Simulation summary

r²SCAN+rVV10 gives Pb<sub>4</sub>GeS<sub>4</sub>Se (R3m) a formation energy of -0.61 eV per atom.
When unstrained CaPdF6 (LiSbF6 type, R-3) is measured, the density is 3.8 g/cm³ (direct density measurement). r²SCAN gives CaPdF6 (Fm-3m) (+2% biaxial strain in the (111) plane) a lattice parameter a of 8.310 angstrom, a theoretical density of 3.020 g/cm³, an average nearest-neighbor distance of 1.951 angstrom, a shortest center-to-vertex distance in the F coordination polyhedron of 1.909 angstrom, a maximum distance from F to its first-shell neighbors of 1.909 angstrom and a strain perpendicular to the (111) plane of -3.124 %.
GGA-PBEsol gives ordered Zr<sub>1.5</sub>Ti<sub>0.5</sub>N (Amm2) a density of states N(E) averaged over approximately E<sub>F</sub> ± 0.2 eV of 0.523 states/eV per atom, an isotropic shear modulus μ (Hill approximation) of 103.4 GPa, a modulus of elasticity (Hill average) of 263.1 GPa, a direction-averaged Drude plasma frequency of 3.716 eV, a ρ<sub>0λ</sub> averaged over transport directions of 14.49 10⁻¹⁶ Ω m² and a Voigt-Reuss-Hill Poisson ratio ν<sub>VRH</sub> of 0.272.
AK13 predicts that ZrSn<sub>3</sub>S<sub>6</sub>Se<sub>2</sub> (C2/m) (remark: doubtful) has a harmonic mean of the directional hole effective masses of 1.057 m0.
vdW-DF-cx gives TlGaAlP<sub>3</sub> (P3m1) a formation energy of -0.20 eV per atom.
HSE gives LuAgSSe (R-3m) a calculated smallest valence-to-conduction band gap at the same k-point of 2.424 eV.
PET-OMat-S (machine-learned potential) gives TaRuNiCu (Pmmm) an average volume per atom of 13.5 Å3/atom.
GGA-PBEsol predicts that MnSi<sub>4</sub> (Im-3m) (using the MnGe<sub>4</sub> cell parameters) (remark: without LO-TO splitting) has a highest Γ-point phonon frequency of 355 cm-1.
HSEsol gives FeCo<sub>3</sub>Al<sub>2</sub> (P4/mmm) a calculated band-gap energy of 0.00 eV.
PET-OMat-S (machine-learned potential) gives TaV<sub>2</sub>CN<sub>2</sub> (Cm) a softest optical mode frequency at q = 0 (negative if unstable) of 210.4 cm-1.
v2-sregTM gives ZnSnSeO<sub>6</sub> (P312) an average electron effective mass of 0.24 m0.
LDA predicts that MgCN2 (R-3m) (+1% uniaxial strain along [0001]) has a strain energy of 1.122 meV/atom and a uniaxial tensile stress (negative in compression) of 3.756 GPa.
GGA-PBEsol gives Cd2InN (R-3m) (on the lattice of Mg2InN) a density of states N(E) averaged over approximately E<sub>F</sub> ± 0.2 eV of 0.412 states/eV per atom, an average Fermi velocity of 4.730 10⁵ m/s, a direction-averaged Drude plasma frequency of 5.309 eV, a free-carrier plasma energy in the ab plane of 5.960 eV, a ρ<sub>0λ</sub> averaged over transport directions of 14.17 10⁻¹⁶ Ω m² and a (ρλ)_ab of 11.64 10⁻¹⁶ Ω m².
As measured, unstrained InSe (P63/mmc) has a band gap of 1.34 eV (single crystal, 17 K, optical absorption edge). TASK predicts that beta-indium(II) selenide (-1% axial strain in the [11-20] direction) has a calculated smallest valence-to-conduction band gap at the same k-point of 1.598 eV.
r²SCAN predicts that Tl<sub>2</sub>SrSnTe<sub>4</sub> (I-42m) has a calculated smallest valence-to-conduction band gap at the same k-point of 0.959 eV.
As measured, unstrained NiO (Fm-3m) has a volume of 9.11 Å³/atom (diffraction). SevenNet-l3i5 (machine-learned potential) predicts that nickel monoxide (R-3m) (-1.5% axial strain in the [11-20] direction) has an average volume per atom of 9.4 Å3/atom.
OFR2 predicts that ordered Sr<sub>0.5</sub>Ca<sub>0.5</sub>Ag<sub>2</sub> (Cm) (remark: doubtful: it includes the strain energy of another functional's geometry) has an alloy formation enthalpy from the Imma parent compounds CaAg<sub>2</sub> and SrAg<sub>2</sub> of 6.665 meV/atom.
GGA-PBEsol gives Ir3Si2 (P-3m1) an electrical resistivity at 300 K of 4.0 uOhm cm.
r²SCAN predicts that lanthanum orthotantalate (I4<sub>1</sub>/a) has a softest optical mode frequency at q = 0 (negative if unstable) of 65.09 cm-1.
BEEF-vdW gives K2CdGeO4 (I-4) an average electron effective mass of 0.42 m0.
r²SCAN gives AlB2As3 (P3m1) a calculated band-gap energy of 0.62 eV.
LDA gives HgCd<sub>3</sub>Se<sub>2</sub>Te<sub>2</sub> (Cmm2) an average volume per atom of 30.3 Å3/atom.
HSE gives Cd2SnO4 (Pbam) a calculated smallest valence-to-conduction band gap at the same k-point of 2.095 eV.
BEEF-vdW gives ordered Hg<sub>0.6</sub>Zn<sub>0.4</sub>Te (I-4m2) (uniaxial ε_[001] = +2.4%, ε<sub>⊥</sub> = 0) (remark: doubtful: the result may have an error that comes from the set-up or the analysis) a softest optical mode frequency at q = 0 (negative if unstable) of -62.02 cm-1.
r²SCAN gives platinum (+2% axial strain in the [111] direction) a (ρλ)_ab of 3.492 10⁻¹⁶ Ω m², a (ρλ)_c of 3.987 10⁻¹⁶ Ω m², a strain energy of 2.866 meV/atom and a uniaxial tensile stress (negative in compression) of 3.344 GPa.
r²SCANh gives Mg<sub>4</sub>TaNbN<sub>6</sub> (Cm) (+0.8% equibiaxial strain in (100)) a calculated band-gap energy of 3.89 eV.
r²SCAN+D3(BJ)-ATM+SOC gives Zr<sub>3</sub>CuZn<sub>2</sub> (P4mm) a formation energy of -0.19 eV per atom.
r²SCAN gives Ga2Sc3N5 (C2/m) an average electron effective mass of 0.42 m0.
PET-MAD-S 1.6 (machine-learned potential) predicts that ordered Mg<sub>0.5</sub>Cd<sub>0.5</sub>F<sub>2</sub> (I4<sub>1</sub>md) has an isotropic shear modulus μ (Hill approximation) of 27.86 GPa, a modulus of elasticity (Hill average) of 75.85 GPa, a highest Γ-point phonon frequency of the simulation cell of 522.2 cm-1, an alloy formation enthalpy from the P42/mnm parent compounds MgF<sub>2</sub> and CdF<sub>2</sub> of 22.41 meV/atom, a Voigt-Reuss-Hill Poisson ratio ν<sub>VRH</sub> of 0.361 and a longitudinal acoustic velocity (polycrystalline average) of 5.322 km/s.
r²SCAN predicts that V2CuC (R3m) has a (ρλ)_ab of 8.262 10⁻¹⁶ Ω m² and a (ρλ)_c of 9.309 10⁻¹⁶ Ω m².
BEEF-vdW predicts that Sn2Se3Te (P3m1) has a formation energy of -0.25 eV per atom.
GGA-PBEsol predicts that A15 V<sub>3</sub>Au (-1.2% equibiaxial strain in (001)) (remark: without LO-TO splitting) has a highest Γ-point phonon frequency of 254 cm-1.